* InGaS3 (R32): MACE-MPA-0 (machine-learned potential) formation energy -0.48 eV/atom
* trigonal GaAlSb2 (P3m1, trigonal): vdW-DF-cx (remark: doubtful: it includes the strain energy of another functional's geometry) formation energy -0.10 eV/atom
* RuFeBr6, 2D sheet: PBEsol (remark: doubtful) lattice constant a 6.352 angstrom, average nearest-neighbor distance 2.475 angstrom, thickness between the outermost atoms 2.834 angstrom, minimum first-shell coordination distance d_min of Br 2.469 angstrom, distance from bromine to the furthest atom in its first coordination sphere 2.515 angstrom
* monoclinic BaSrHfZrO6 (P2/m, monoclinic), at 2 GPa: LDA electron effective mass m* 0.49 m0
* BiSbTe3, 2D sheet: PBE+D3 ionization potential (IP) 5.18 eV
* cubic cesium zirconium chloride (Fm-3m, cubic): PBE average volume per atom 34.4 A^3/atom; vs experimental value: volume 31.31 Å³/atom (diffraction)
* monoclinic TiGeSi (P2, monoclinic), at 12 GPa: r2SCAN+rVV10 density of states N(E) averaged over approximately E_F ± 0.4 eV 0.319 states/eV per atom
* Si6C5Ge (P3m1): LDA density of states N(E) averaged over approximately E_F ± 0.4 eV 0.143 states/eV per atom